First-principles data

SrH2O2 [Pnma, no. 62] by HSE06 -> computed maximum gap around the Fermi energy 5.923 eV, computed occupied-unoccupied gap 5.923 eV
MnCrF5 [C2/c], Cd substituting for Cr, 25% Cd by LC-ωPBE (remark: doubtful) -> computed maximum gap around the Fermi energy 3.919 eV, computed occupied-unoccupied gap 3.919 eV
Ge7SSe5Te [Cm, no. 8] by HSE06 -> computed maximum gap around the Fermi energy 0.444 eV, computed occupied-unoccupied gap 0.444 eV
O1-NiO2, Cd at the Ni position, with 16.7% cadmium by PBE0 -> computed maximum gap around the Fermi energy 1.795 eV, computed occupied-unoccupied gap 1.795 eV, total spin moment per cell 2 μ_B, largest local magnetic moment (spin contribution) 0.335 μ_B
InAlTe3 [Cc], Zn substituting for Al, 1 in 6 by HSE06 -> computed maximum gap around the Fermi energy 1.439 eV, computed occupied-unoccupied gap 0.000 eV
Rb2NaInI4 [P2/m, no. 10], S at the I position (next to 2 In, 1 Na and 3 Rb), site fraction 1/16 by HSE06 -> computed maximum gap around the Fermi energy 2.283 eV, computed occupied-unoccupied gap 0.512 eV, total spin moment per cell 1 μ_B, largest local magnetic moment (spin contribution) 0.233 μ_B
TaNiGa [F-43m, no. 216] by BEEF-vdW -> computed maximum gap around the Fermi energy 0.225 eV, computed occupied-unoccupied gap 0.225 eV
rock-salt PbTe [Fm-3m], Zn substituting for Pb, 1 in 16 by M06-2X -> computed maximum gap around the Fermi energy 3.762 eV, computed occupied-unoccupied gap 3.762 eV [experiment: undoped PbTe (cubic, Fm-3m): band gap = 0.31 eV (298 K)]
CdAlSbTe [R3m, no. 160], As at the Te position, site fraction 1/7 by HSE06 -> computed maximum gap around the Fermi energy 1.621 eV, computed occupied-unoccupied gap 0.000 eV
Cs2NaIrCl6 [P-3m1, no. 164], O at the Cl position, site fraction 1/18 by HSE06 -> computed maximum gap around the Fermi energy 2.180 eV, computed occupied-unoccupied gap 2.180 eV, total spin moment per cell 1 μ_B, largest local magnetic moment (spin contribution) 0.549 μ_B
MgCd5SeTe5 [Pm, no. 6], neutral vacant Cd site (site 3 of 5), cell size N_atoms = 24 by PBEsol -> computed maximum gap around the Fermi energy 0.787 eV, computed occupied-unoccupied gap 0.000 eV
Cd2Hg2SSe3 [Pm, no. 6], neutral vacant Hg site (next to 4 Se), cell size N_atoms = 32 by HSE06 -> computed maximum gap around the Fermi energy 0.913 eV, computed occupied-unoccupied gap 0.000 eV
tetragonal PbTiO3 [P4mm, no. 99] by LDA -> computed maximum gap around the Fermi energy 1.764 eV, computed occupied-unoccupied gap 1.764 eV
K3NbSe2Te2 [Fmm2, no. 42] by PBE0 -> computed maximum gap around the Fermi energy 2.625 eV, computed occupied-unoccupied gap 2.625 eV
orthorhombic SnS [Pnma, no. 62], Zn at the Sn position, site fraction 1/16 by r2SCAN+SOC -> computed maximum gap around the Fermi energy 1.218 eV, computed occupied-unoccupied gap 1.218 eV [experiment: undoped SnS (orthorhombic (GeS-type, Pnma)): band gap = 1.16 eV (single crystal, 20 K, x-polarised optical absorption)]
CsSnSb [P6_3mc, no. 186], Si at the Sb position, site fraction 1/8 by PBEsol+D3(BJ) -> computed maximum gap around the Fermi energy 0.254 eV, computed occupied-unoccupied gap 0.000 eV